Computed values

Crystal & Space group & Case & Theory & Remark & Result & experiment \\
\hline
InTe & Fm-3m & +2.4% uniaxial strain along [111] & LDA & - & theoretical VBM–CBM gap 0.00 eV & unstrained InTe (tetragonal TlSe-type, I4/mcm): band gap 0.4 eV (77 K, scanning tunnelling spectroscopy) \\
tetragonal Li₂GeI₄ & No. 139 & - & HSE06 & - & theoretical VBM–CBM gap 1.27 eV & - \\
cubic WSi & No. 198 & uniaxially strained by +3% along [111] & r2SCAN & - & lattice parameter a 4.888 Å; mass per unit volume 12.06 g/cm³; mean NN distance 2.444 Å; minimum first-shell coordination distance d_min of Si 2.429 Å; largest Si–ligand distance in the first coordination shell 3.087 Å; average transverse strain -0.732 % & - \\
MgZn2O3 & I-4m2 & +1% biaxial strain in the (110) plane & GW (G0W0 from PBEsol) & - & theoretical smallest direct gap 2.924 eV & MgZn2O3 (alloy, P63mc): band gap 3.99 eV (film, optical transmission) \\
orthorhombic SrMoO₃ & - & under uniaxial strain of +1.5% in the [001] direction, other dimensions fixed & LDA & - & theoretical VBM–CBM gap 0.00 eV & - \\
orthorhombic TlSr₂BiO₅ & No. 71 & - & PBEsol & - & enthalpy of formation -1.81 eV/atom & - \\
tetragonal Hf₂MnIr₂NiAl₂ & No. 115 & - & BLYP & doubtful: it includes the strain energy of another functional's geometry & enthalpy of formation -0.78 eV/atom & - \\
triclinic C₉H₈BrNO₂ & No. 2 & pressurized to 2 GPa & rVV10 & - & hole effective mass (harmonic mean over directions) 1.059 m0 & - \\
orthorhombic LaTlS₂ & No. 74 & - & MACE-MPA-0 (machine-learned potential) & - & cell volume per atom 28.3 Å^3/atom & - \\
monoclinic C₇H₄I₂Se & No. 11 & at the lattice parameters of C₇H₄Br₂Se & HSE06+D3(BJ) & - & theoretical VBM–CBM gap 1.28 eV & - \\
NbCo3NiAg & R3m & at 6 GPa & r2SCAN & - & magnetic moment per atom 0.67 μB/atom & - \\
trigonal Ca₃HfTiMnO₉ & No. 156 & - & PBEsol+SOC & - & largest atomic spin magnetic moment 2.623 μ_B; largest absolute orbital contribution to an atom's magnetic moment 0.025 μ_B & - \\
4Hb-TaS2 & P63/mmc & - & vdW-DF3-opt1 & - & cell volume per atom 18.7 Å^3/atom & TaS2 (Fmm2): volume 35.06 Å³/atom (diffraction) \\
monoclinic SiCP₂ & No. 4 & - & r2SCAN & doubtful & total energy with respect to the Pmn21-ordered phase 76.08 meV atom⁻¹ & - \\
rhombohedral Sc₆TaO₁₂ & No. 148 & - & SevenNet-l3i5 (machine-learned potential) & - & G_VRH 53.95 GPa; modulus of elasticity (Hill average) 143.9 GPa; stiffness matrix element C11 205.0 GPa; stiffness matrix element C12 114.4 GPa; stiffness matrix element C13 103.1 GPa; stiffness matrix element C33 252.2 GPa & - \\
tetragonal Y₂BiO₂ & No. 139 & uniaxially strained by +1.2% along [100] & SCAN & - & average DOS within approximately ±0.2 eV of the Fermi level 0.116 states/eV per atom & - \\
trigonal Ta₂WMoCo₈ & No. 156 & - & PBEsol & - & bulk modulus 289 GPa & - \\
tetragonal NaF₅ & No. 141 & - & PBEsol & - & hole effective mass (harmonic mean over directions) 0.756 m0 & - \\
orthorhombic InS & No. 58 & uniaxially strained by +0.5% along [001] & HSE06 & - & me* 0.47 m0 & unstrained InS (orthorhombic, Pnnm): electron mass 0.4 m_e \\
rhombohedral W₂MoRh & No. 166 & - & BEEF-vdW & - & theoretical VBM–CBM gap 0.00 eV & - \\
HfTaC2 & R-3m & -3% biaxial strain in the (10-10) plane & r2SCAN & - & cell volume per atom 11.2 Å^3/atom & - \\
orthorhombic NbW₃Se₈ & No. 44 & - & rev-vdW-DF2 & - & enthalpy of formation -0.63 eV/atom & - \\
rhombohedral Mo₂CoPtAl₈ & No. 146 & (10-10) in-plane biaxial strain of -3% & r2SCAN & - & cell volume per atom 14.1 Å^3/atom & - \\
HfO & P-62m & -3% uniaxial strain along [11-20] & r2SCAN & - & cell volume per atom 12.2 Å^3/atom & - \\